DFT results

MnFe₂Ni₃ (P4/mmm), +0.8% biaxial strain in the (001) plane by LDA => mean density of states in a window of roughly ±0.2 eV centred on EF 1.196 states/eV per atom, spin polarization near EF -20.16 %, maximum spin magnetic moment on a single atom 2.167 μB, strain energy 1.616 meV atom⁻¹, ⟨σ∥⟩ (tension positive) 2.762 GPa
TaWN2 (Pmm2), +2% biaxial strain in the (010) plane by AM05 => calculated E_gap 0.00 eV
Y₂HfTiO₇ (Cm), -1% biaxial strain in the (010) plane by HSE03 => calculated smallest valence-to-conduction band gap at the same k-point 5.736 eV
ScInAl₂O₆ (R3), -1% biaxial strain in the (0001) plane by PBEsol => CBM effective mass 0.42 m_0
Ge2SSe (Pmn21), +1.2% biaxial strain in the (010) plane by LDA => CBM effective mass 0.20 m_0
MgZn3Te4 (Pmm2) by PBE => CBM effective mass 0.10 m_0
Cd₂AsCl (R-3m), at 6 GPa by PET-OMat-S (machine-learned potential) => atomic volume 22.0 A^3/atom
ordered Hf₀.₅Ti₀.₅W₂ (F-43m) by vdW-DF-C09 (remark: doubtful: it includes the strain energy of another functional's geometry) => E_form -0.03 eV atom⁻¹
B₂AsN (R3m) by PBEsol => mean density of states in a window of roughly ±0.2 eV centred on EF 0.071 states/eV per atom
MgZn₆Se₇ (R3m), +1.6% biaxial strain in the (0001) plane by PBE => strain perpendicular to the (0001) plane -0.975 %
CuMnSb (I-4m2) by WC (remark: doubtful: the average over energy may be far from the value at the Fermi level itself, and can even change the other way) => mean density of states in a window of roughly ±0.4 eV centred on EF 0.382 states/eV per atom
Hg₂AuBi (F-43m), at 6 GPa by r²SCAN => atomic volume 22.3 A^3/atom
2H-SiC (P63mc), started as wurtzite by SevenNet-0+D3(BJ) (machine-learned potential) => atomic volume 10.3 A^3/atom; vs measured: volume = 10.34 Å³/atom (diffraction)
ferrous selenide, two-dimensional (2D) nanosheet, +1% biaxial strain in its plane by MACE-MPA-0 (machine-learned potential) => lowest Γ-point phonon frequency excluding acoustic modes (imaginary reported as negative) 103.4 cm^-1
GaAl2As3 (P3m1) by GFN1-xTB (tight binding) => atomic volume 22.4 A^3/atom
NaBiS2 (R-3m), +1.5% biaxial strain in the (0001) plane by MACE-MPA-0 (machine-learned potential) => atomic volume 25.0 A^3/atom
ZrSi₃O₈ (Fmm2), -3% uniaxial strain along [001] by PBE => distance from oxygen to the furthest atom in its first coordination sphere 1.636 Å, average lateral strain 1.009 %
WMoS4, sheet, -0.75% uniaxial strain along a shortest lattice vector by PBEsol => calculated E_gap 1.83 eV
wurtzite SnC (P63mc) by GW (G₀W₀@PBE) => calculated E_gap 1.54 eV
ScFe₆Ge₆ (P6/mmm) by PBE => E_form -0.29 eV atom⁻¹
CdS (P63mc), +1.5% biaxial strain in the (10-10) plane, other dimensions held by LDA => calculated smallest valence-to-conduction band gap at the same k-point 0.750 eV; vs measured: unstrained CdS (zincblende, F-43m): band gap = 2.4 eV (300 K, direct)
YAl₄N₅ (R-3m) by PBE => orientationally averaged effective hole mass (harmonic average) 0.445 m_0
Fe₄Co₃Pt (P4/mmm), on the lattice of Fe4Co3Ni by PBEsol => magnetization M 2.05 Bohr magnetons per atom
AlGaAsP (Pmm2), +1.2% biaxial strain in the (010) plane by PBE => orientationally averaged effective hole mass (harmonic average) 0.203 m_0, strain energy 2.900 meV atom⁻¹, ⟨σ∥⟩ (tension positive) 1.831 GPa
MnFe₂Co₃ (Cmmm) by PBEsol => maximum spin magnetic moment on a single atom 3.061 μB
C15b MgCu₄Sn, +0.75% uniaxial strain along [110] by PBE => density ρ 7.385 g/cm3, avg. NN distance rNN 2.638 Å, shortest bond length from Cu to its first coordination sphere 2.490 Å, distance from copper to the furthest atom in its first coordination sphere 2.537 Å, average lateral strain -0.201 %
Ti₂IrNiSi₂ (Pmn2₁), +1.5% biaxial strain in the (100) plane by PBEsol => calculated E_gap 0.00 eV
w-boron nitride (P6₃mc), -2.25% biaxial strain in the (0001) plane, other dimensions held by PBE => avg. NN distance rNN 1.536 Å, shortest bond length from B to its first coordination sphere 1.536 Å, distance from boron to the furthest atom in its first coordination sphere 1.578 Å
Ge₂CO₂, two-dimensional (2D) nanosheet, -1.5% biaxial strain in its plane by PBEsol => lowest Γ-point phonon frequency excluding acoustic modes (imaginary reported as negative) 161.1 cm^-1
Pb3SiC2 (P3m1), at 3 GPa by PET-MAD-S 1.6 (machine-learned potential) => atomic volume 20.0 A^3/atom
Sn₂GeTe₃ (P-3m1), +1% uniaxial strain along [0001] by PBE => atomic volume 30.8 A^3/atom
La₂YAl₃O₉ (Cmmm) by HSE06@PBE => calculated smallest valence-to-conduction band gap at the same k-point 5.258 eV